Simulation summary

Crystal, Symmetry, Case, Theory, Remark, Result, measured
ordered Mg0.25Hg0.75S, #160, lattice parameters set to MgCd3S4 values, evGW0@r²SCAN, -, calculated smallest direct gap 0.843 eV, -
SnTl2F2Cl4, #12, -, RS-DDH, -, calculated smallest direct gap 5.425 eV, -
CuAg4Cl5, #160, -, r2SCAN meta-GGA, -, calculated smallest direct gap 0.498 eV, -
ordered Na0.8Cs0.2H, #166, -, DFT-LDA, -, calculated smallest direct gap 1.818 eV, -
rhombohedral CuScO2, -, -, B1WC, -, calculated smallest direct gap 3.665 eV, "optical gap = 3.88 eV (3-layer polytype, powder, UV-vis absorption spectra)"
C8H10N14O4, P-1, "+2% biaxial strain in the (001) plane, other dimensions held", r²SCAN+D3(BJ), -, calculated smallest direct gap 2.397 eV, -
MgSe (magnesium selenide), #160, -, N12, -, calculated smallest direct gap 2.722 eV, "MgSe (zinc blende, F-43m): band gap = 4.05 eV (300 K)"
Cd2MgSSe2, #156, -, rSCAN, -, calculated smallest direct gap 1.324 eV, -
Ga2Al2S5Se, #5, "+1.5% equibiaxial strain in (001), other strain components zero", HSE06 hybrid DFT, -, "calculated smallest direct gap 2.125 eV; hole mass (harmonic mean over directions) 0.636 m_e; mean in-plane stress, positive in tension 3.453 GPa", -
Al4SiC4, #186, pressure: 3 GPa, GLLB-SC, -, calculated smallest direct gap 3.024 eV, "Al4SiC4 (hexagonal wurtzite-type Al4SiC4, P63mc) at ambient pressure: smallest direct gap = 3.2 eV (phase modulated spectroscopic ellipsometry)"
ordered In0.25Ga0.75N, #160, -, SCAN+rVV10, -, calculated smallest direct gap 0.850 eV, "In0.25Ga0.75N (alloy, P63mc): band gap = 2.55 eV (film, 105 nm, 295 K, optical transmission)"
ordered SrSe0.25Te0.75, #65, under uniaxial strain of -1.2% in the [100] direction, DSH, -, calculated smallest direct gap 2.939 eV, -
PtNiO4, #164, under uniaxial strain of -3% in the [0001] direction, SCAN0, -, calculated smallest direct gap 2.513 eV, -
Ca2BiI, R-3m, on the lattice of Sr2BiI, GW (G0W0@HSE06), -, calculated smallest direct gap 2.014 eV, -
WS2, P-6m2, -, HSE06+D3, -, calculated smallest direct gap 2.407 eV; hole mass (harmonic mean over directions) 0.811 m_e, "WS2 (P63/mmc): smallest direct gap = 1.98 eV (300 K, A exciton transition energy, exciton binding not added); WS2 (single layer, P63/mmc): hole mass = 0.4 m_e (monolayer, film, 110 K, ARPES)"
AlSbSe, #8, -, TM, -, calculated smallest direct gap 1.637 eV, -
GeIn2S4, C2/m, -, DFT (PBEsol), -, calculated smallest direct gap 0.992 eV, -
Sc5AgS8, F-43m, -, DFT (PBEsol), -, calculated smallest direct gap 1.289 eV, -
PtSrBr6, #148, -, AM05, -, calculated smallest direct gap 1.189 eV, -
Yb2O2Te, #164, pressure: 3 GPa, HSE06 hybrid DFT, 4f levels left out, calculated smallest direct gap 1.153 eV; hole mass (harmonic mean over directions) 0.324 m_e; shear modulus (Hill average) 73.87 GPa; Young's modulus (Hill average) 186.0 GPa; elastic constant C11 212.4 GPa; elastic constant C12 87.33 GPa, -
C9H3Cl2NO2S, #15, -, DD-r²SCANH, -, calculated smallest direct gap 5.210 eV, -
TiHf2S2Se4, #164, -, HSE06 hybrid DFT, -, calculated smallest direct gap 0.491 eV, -
Cl (chlorine), #64, pressure: 1.5 GPa, QSGW, -, calculated smallest direct gap 6.867 eV, -
VNbLi2S4, #187, -, HSE06 hybrid DFT, -, calculated smallest direct gap 0.770 eV; hole mass (harmonic mean over directions) 0.775 m_e, -